| formula | space group | experiment | functional | volume [Å³ per atom] |
|---|---|---|---|---|
| TcMo2Se | P4/nmm | - | r²SCAN | 17.0 |
| ScMo(BO3)2 | R-3 | - | r2SCAN+U | 10.1 |
| CaB4 | Pnma | - | r2SCANh | 9.8 |
| HfNiLa2O6 | P21/c | - | r2SCAN+U | 13.1 |
| V3P2S | P63/mmc | - | PBEsol | 12.8 |
| Ni2K2O3 | P21/c | - | r2SCAN+U | 14.7 |
| hexagonal TiBaO3 | - | volume 13.21 Å³/atom (296 K, diffraction) | HSE06 | 13.1 |
| IrOs2W | Cmcm | - | r²SCAN | 14.4 |
| GaCdNi3Ge | P-6m2 | - | r²SCAN | 14.7 |
| GaBeB3O7 | P63mc | - | r²SCAN | 8.1 |
| Th2YH6 | Cmmm | - | r²SCAN | 13.0 |
| LiKTe | P4/nmm | volume 30.12 Å³/atom (diffraction) | HSE06 | 30.0 |
| Co4Mn3Hf | P4/mmm | - | r²SCAN | 12.6 |
| cubic GaSb | - | - | r²SCAN | 28.8 |
| SnTi2SrO6 | Fm-3m | - | r²SCAN | 12.0 |
| GaBi2O5 | C2/c | - | r²SCAN | 15.5 |
| SmSbS3 | P21/c | - | r²SCAN | 24.3 |
| GaZnGeN3 | C2221 | - | r²SCAN | 11.3 |
| MnBiPbO4 | P21/c | - | r2SCAN+U | 16.1 |
| Zr2Sc | R-3m | - | r²SCAN | 23.9 |
| chalcopyrite GaAlAs2 | I-42d | - | r2SCAN+rVV10 | 22.6 |
| CaSr5As4 | Fdd2 | - | r2SCAN+rVV10 | 31.1 |
| TaB2 | R-3m | TaB2 (P6/mmm): volume 8.98 Å³/atom (diffraction) | PBEsol | 9.4 |
| Ta3HfCu2AgO11 | C2/c | - | r2SCAN+U | 12.1 |
| TiCaSiO5 | C2/c | volume 11.43 Å³/atom (diffraction) | HSE06 | 11.5 |
| Ag2CuAsS4 | I-42m | - | HSE06 | 21.4 |
| InAu2Na3O4 | I222 | - | r²SCAN | 16.9 |
| Ni2TaZr3 | Fd-3m | - | r²SCAN | 17.8 |
| LaAu2Zn3 | P6/mmm | - | r²SCAN | 19.2 |
| ReAlSi | P4/nmm | - | r2SCAN+rVV10 | 13.4 |
| Ta7AlO19 | C2/m | - | HSE06 | 13.4 |
| Be3ZnSe4 | P-43m | - | r²SCAN | 18.5 |